First-principles data

At the rVV10 level, a sheet of Co2AsTe2 (two layers, turned 180°, Te over Co) shows a work function φ of 4.76 eV.

At the MACE-MPA-0 (machine-learned potential) level, CoIr2Si2 (space group #164) shows a bulk elastic modulus of 210 GPa.

According to HSE06, fluorite-type CuAl2 (space group Fm-3m) has a calculated band gap of 0.00 eV. Measurements on CuAl2 (CuAl2 type, I4/mcm) find a band gap of 0 eV (a metal, no gap).

At the OFR2 level, BaPtGaSnGe (space group #39) ((1,1) superlattice) (remark: doubtful: it includes the strain energy of another functional's geometry) shows a heat of formation of -0.70 eV/atom.

At the TASK level, FeCo2Al (space group #225) shows a DOS within ~0.4 eV of EF of 0.446 states/eV per atom, a spin polarisation near the Fermi level of -20.88 % and a largest on-site spin moment of 3.060 μB. Experimentally, CoFe0.5Al0.5 (Pm-3m) has an ordered moment of 2.68 μB (film, 10 nm, for Fe, 300 K, XMCD sum rules).

At the LDA level, NbVFe (space group #59) ((2,2) superlattice) shows a bulk elastic modulus of 236 GPa.

According to WC, Hf2Fe2Ir2AlGa (space group P-4m2) (1 + 1 superlattice) has a DOS within ~0.4 eV of EF of 0.301 states/eV per atom.

At the r2SCAN+rVV10 level, ordered SnZnTe0.5S0.5Se (space group #156) ((2,2) superlattice) shows a density of 5.144 g cm⁻³, a mean nearest-neighbour distance of 2.568 Å, a cell parameter a of 3.997 Å, a unit-cell edge length c of 32.01 Å, an average distance from S to its 3 nearest neighbors of 2.327 Å and an average distance from Te to its 3 nearest neighbors of 2.514 Å.

According to r2SCAN, TlSnBi (space group #156) has a heat of formation of 0.14 eV/atom.

According to r2SCAN, YTi2Co (space group #11) has an average distance from Y to its 2 nearest neighbors of 2.822 Å.

According to r2SCAN, MgAlGaSe4 (space group #16) ((3,3) superlattice) (remark: doubtful) has a hole effective mass mh* harmonically averaged over directions of 0.958 m_e.

At the r2SCAN+rVV10 level, HfCoB3 (space group #63) shows a cell volume per atom of 9.0 Å³ per atom.

According to PET-OMat-S (machine-learned potential), PtNiGe (space group #129) has a cell volume per atom of 13.9 Å³ per atom.

According to HSE06, ordered PbSbO2I0.5Cl0.5 (space group #38) has a cell parameter a of 5.480 Å, a b lattice parameter of 5.740 Å, a unit-cell edge length c of 13.44 Å, a density of 6.947 g cm⁻³, a mean nearest-neighbour distance of 2.416 Å and an average distance from Pb to its 4 nearest neighbors of 2.544 Å.

According to MACE-MPA-0 (machine-learned potential), GdTi2Ir2 (space group #139) has a heat of formation of -0.83 eV/atom.

At the PET-OMAD-S (machine-learned potential) level, VWIr4 (space group #10) ((1,1) superlattice) shows a bulk elastic modulus of 315 GPa.